First-principles data

[DFT-PBEsol] ordered InGa0.5Al0.5O3 (R3), -1.5% uniaxial strain along [1-100]: electron band mass = 0.23 m0
[DFT-PBEsol] niobium phosphide NbP (I41md), -0.75% biaxial strain in the (110) plane: calculated E_gap = 0.00 eV; vs lab value: unstrained NbP (I41md): band gap = 0 eV (a metal, no gap)
[DFT-PBE] Cu2SSe (P-6m2), at 12 GPa: relative volume change = -11.82 %
[DFT-PBEsol] marcasite-type RuSb2 (Pnnm), +1.5% biaxial strain in the (100) plane, other dimensions held: calculated E_gap = 0.00 eV; vs lab value: unstrained RuSb2 (orthorhombic marcasite-type, Pnnm): band gap = 0.29 eV (single crystal, electrical resistivity)